Q: What does PBEsol give for Ba3ZnP2S (110) [P4/mmm] (thickness t = 16.5 Å)?
A: The calculated smallest direct gap is 0.554 eV.

Q: What does LDA give for MgCd2SeTe2 (11-20) [P3m1] (thickness t = 4.5 Å)?
A: The calculated smallest direct gap is 2.183 eV.

Measurements on BN (hexagonal (h-BN), P63/mmc) find a smallest direct gap of 6.4 eV (film, 300 K, photocurrent spectroscopy).
Task: estimate the HSE06@PBE result for a sheet of BN [Fmm2] (4 layers).
Answer: calculated smallest direct gap 5.447 eV

Task: estimate the HSE06@PBE result for a nanosheet of BiSbTe3 [R3m] (3-layer stack).
Answer: calculated smallest direct gap 0.543 eV

In the lab, bulk GeO2 (rutile, P42/mnm) shows a band gap of 4.68 eV (10 K, optical absorption).
Q: What does HSE06@PBE give for rutile germanium dioxide (100) (thickness t = 6.7 Å)?
A: The calculated smallest direct gap is 3.896 eV.

Q: What does PBEsol give for potassium hexafluorogermanate [P-3m1]?
A: The calculated smallest direct gap is 6.073 eV.

Task: estimate the PBE result for La2WO6 (11-20) [R-3] (thickness t = 12.8 Å).
Answer: calculated smallest direct gap 3.047 eV

Q: What does GLLB-SC give for the (11-20) surface of Mg2PCl [P-6m2] (6.7 Å film)?
A: The calculated smallest direct gap is 4.364 eV.

Q: What does HSE06@PBE give for HfSiC2 (11-20) [R3m] (thickness t = 8.3 Å)?
A: The calculated smallest direct gap is 1.583 eV.

Q: What does PBEsol give for InGaAlN3 (100) [P2_1] (thickness t = 4.9 Å)?
A: The calculated smallest direct gap is 0.821 eV.

Task: estimate the GLLB-SC result for Sn2PtS2Se4 [Cm].
Answer: calculated smallest direct gap 1.211 eV

Experiment gives bulk ScN (rock-salt, Fm-3m) a smallest direct gap of 2.1 eV.
Task: estimate the PBE0 result for rock-salt scandium nitride (001) (thickness t = 20.3 Å).
Answer: calculated smallest direct gap 1.595 eV

Q: What does WC give for a (010) film of Ga2Se3 (about 12 Å thick, with Te for the outermost Se)?
A: The calculated smallest direct gap is 1.304 eV.

Experimentally, bulk TiO2 (rutile, P42/mnm) has a smallest direct gap of 3.2 eV.
Task: estimate the HSEsol result for rutile titanium dioxide (001) [P4_2/mnm] (thickness t = 7.4 Å).
Answer: calculated smallest direct gap 3.073 eV

Q: What does HSE06@PBE give for the (100) surface of Ge2Si [C2/m] (18.0 Å film, hydrogen-capped)?
A: The calculated smallest direct gap is 1.450 eV.

Q: What does HSE06 give for a nanosheet of GeSb2STe3 [R3m] (2-layer stack)?
A: The calculated smallest direct gap is 0.298 eV.